orthorhombic tantalum niobium oxide TaNbO5 (Immm, orthorhombic); DFT (PBEsol); calculated widest gap near the Fermi level 1.738 eV; calculated gap between filled and empty levels 1.738 eV
rhombohedral BaSrNBr (R3m, rhombohedral); PBE0; calculated widest gap near the Fermi level 3.244 eV; calculated gap between filled and empty levels 3.244 eV
monoclinic sodium cobalt tin oxide Na2CoSnO4 (C2/m, monoclinic); hybrid DFT (HSE06); calculated widest gap near the Fermi level 2.721 eV; calculated gap between filled and empty levels 2.721 eV; largest spin moment on one atom 2.641 μB
Y2Sc2InN5 (C2/m); r2SCAN+D3(BJ); calculated widest gap near the Fermi level 1.106 eV; calculated gap between filled and empty levels 1.106 eV
In6P5As (C222); HSEsol; calculated widest gap near the Fermi level 1.208 eV; calculated gap between filled and empty levels 1.208 eV
monoclinic Rb2Li2SeS (P21/m, monoclinic), neutral point defect Se_i, periodic cell with 24 atoms; DFT (r2SCAN); calculated widest gap near the Fermi level 3.024 eV; calculated gap between filled and empty levels 3.024 eV
galena (lead sulfide), point defect Se_S, 1 of 16 replaced; DFT (r2SCAN); calculated widest gap near the Fermi level 0.661 eV; calculated gap between filled and empty levels 0.661 eV [experiment: undoped PbS (galena, Fm-3m): band gap = 0.4 eV]
orthorhombic Zr3SiO8 (Cmmm, orthorhombic); hybrid DFT (HSE06); calculated widest gap near the Fermi level 4.094 eV; calculated gap between filled and empty levels 4.094 eV
triclinic Li2Sb2Se3S (P1, triclinic), neutral point defect Li_S, periodic cell with 32 atoms; RPBE; calculated widest gap near the Fermi level 0.202 eV; calculated gap between filled and empty levels 0.000 eV
rhombohedral indium gallium oxide InGaO3 (R32, rhombohedral), point defect N_O (next to 2 Ga and 2 In), 16.7% N doping; DFT (PBEsol); calculated widest gap near the Fermi level 0.590 eV; calculated gap between filled and empty levels 0.069 eV [experiment: undoped InGaO3 (β-Ga2O3 type, C2/m): band gap = 3.3 eV (approximate)]
rhombohedral ordered GaTe0.5Se0.5 (R3m, rhombohedral); HSE06@PBE; calculated widest gap near the Fermi level 0.769 eV; calculated gap between filled and empty levels 0.769 eV [experiment: GaTe0.5Se0.5 (alloy, monoclinic, C2/m): band gap = 1.8 eV (nanostructure, photoluminescence)]
orthorhombic silver copper sulfide (Pnma, orthorhombic); DFT (PBEsol); calculated widest gap near the Fermi level 0.358 eV; calculated gap between filled and empty levels 0.358 eV [experiment: AgCuS (room-temperature orthorhombic (beta), Cmc21): band gap = 0.9 eV (optical diffuse reflectance)]
Cs3ZnBr5 (I4/mcm), Ga substituting for Zn, 1 in 4; HSE06@PBE; calculated widest gap near the Fermi level 2.519 eV; calculated gap between filled and empty levels 1.004 eV; net spin moment of the cell 1 μB; largest spin moment on one atom 0.263 μB
cubic zinc hafnium oxide Zn2HfO4 (Fd-3m, cubic), neutral point defect V_O, periodic cell with 28 atoms; HSE06@PBE; calculated widest gap near the Fermi level 2.862 eV; calculated gap between filled and empty levels 2.862 eV
orthorhombic yttrium scandium indium nitride Y2Sc2In3N7 (Imm2, orthorhombic), point defect C_N (site 1 of 7), 14.3% C doping; HSE03 (remark: doubtful); calculated widest gap near the Fermi level 0.736 eV; net spin moment of the cell 0.383 μB; largest spin moment on one atom 0.164 μB
orthorhombic H3AlS3 (P212121, orthorhombic); HSE06@PBE; calculated widest gap near the Fermi level 3.800 eV; calculated gap between filled and empty levels 3.800 eV
rhombohedral lithium hafnium oxide Li8HfO6 (R-3, rhombohedral); HSE06@PBE; calculated widest gap near the Fermi level 7.202 eV; calculated gap between filled and empty levels 7.202 eV
orthorhombic strontium selenogallate (Cccm, orthorhombic); HSE06@PBE; calculated widest gap near the Fermi level 2.733 eV; calculated gap between filled and empty levels 2.733 eV
tetragonal sodium copper oxide NaCuO (I4/mmm, tetragonal); PW91; calculated widest gap near the Fermi level 1.298 eV; calculated gap between filled and empty levels 1.298 eV
hexagonal rubidium bismuth telluride RbBiTe2 (P63/mmc, hexagonal), neutral point defect Rb_i, periodic cell with 32 atoms; PBEsol+D3(BJ); calculated widest gap near the Fermi level 0.984 eV; calculated gap between filled and empty levels 0.000 eV
orthorhombic zinc silicon nitride (Pna21, orthorhombic), point defect Ga_Si, 25% Ga doping; PBEsol+U (remark: doubtful: the moment doesn't fit the electron count, so bands are partly filled on this k-mesh); calculated widest gap near the Fermi level 2.770 eV; calculated gap between filled and empty levels 0.000 eV
GeSi2N4 (I-42d); DFT (PBE); calculated widest gap near the Fermi level 3.110 eV; calculated gap between filled and empty levels 3.110 eV
hexagonal cesium magnesium chloride (P63/mmc, hexagonal), point defect S_Cl, 1 of 18 replaced; HSE06@PBE; calculated widest gap near the Fermi level 3.748 eV; calculated gap between filled and empty levels 2.147 eV; net spin moment of the cell 1 μB; largest spin moment on one atom 0.434 μB [experiment: undoped CsMgCl3 (P63/mmc): band gap = 8.5 eV]
2H-molybdenum disulfide (P63/mmc, hexagonal), +2% biaxial strain in the (0001) plane; PW91; calculated widest gap near the Fermi level 0.654 eV; calculated gap between filled and empty levels 0.654 eV
orthorhombic hafnium tin sulfide HfSnS4 (Imma, orthorhombic); hybrid DFT (HSE06); calculated widest gap near the Fermi level 1.256 eV; calculated gap between filled and empty levels 1.256 eV
trigonal WMo3S6Se2 (P3m1, trigonal), neutral point defect W_Mo (site 2 of 3), periodic cell with 36 atoms; PBE+D3(BJ); calculated widest gap near the Fermi level 0.301 eV; calculated gap between filled and empty levels 0.301 eV
monoclinic lutetium aluminum niobium oxide Lu4AlNbO10 (Cc, monoclinic); hybrid DFT (HSE06); calculated widest gap near the Fermi level 5.073 eV; calculated gap between filled and empty levels 5.073 eV
rhombohedral CdZnSSe (R3m, rhombohedral), neutral point defect Cd_Zn, periodic cell with 28 atoms; DFT (PBEsol); calculated widest gap near the Fermi level 1.054 eV; calculated gap between filled and empty levels 1.054 eV [experiment: Cd0.5Zn0.5S0.5Se0.5 (wurtzite, P63mc): band gap = 2.45 eV (film, 300 K, optical transmission)]
rhombohedral ordered Ge0.2Si0.8 (R-3m, rhombohedral); RPBE; calculated widest gap near the Fermi level 0.619 eV; calculated gap between filled and empty levels 0.619 eV [experiment: Ge0.2Si0.8 (alloy, amorphous): optical gap = 1.62 eV (film, hydrogenated (a-Si1-xGex:H), glow discharge)]
rhombohedral ordered CdS0.5Se0.5 (R3m, rhombohedral), (0001) biaxial strain ε = +0.5% (a {111} plane of the underlying cubic structure); rev-vdW-DF2; calculated widest gap near the Fermi level 0.545 eV; calculated gap between filled and empty levels 0.545 eV
CuAu-ordered In0.5Ga0.5P (P-4m2, tetragonal), point defect Si_Ga, 12.5% Si doping; RPBE; calculated widest gap near the Fermi level 1.058 eV; calculated gap between filled and empty levels 0.000 eV [experiment: undoped In0.5Ga0.5P (alloy, F-43m): band gap = 1.9 eV (295 K)]
cubic yttrium zirconate (Fd-3m, cubic); B3LYP; calculated widest gap near the Fermi level 4.814 eV; calculated gap between filled and empty levels 4.814 eV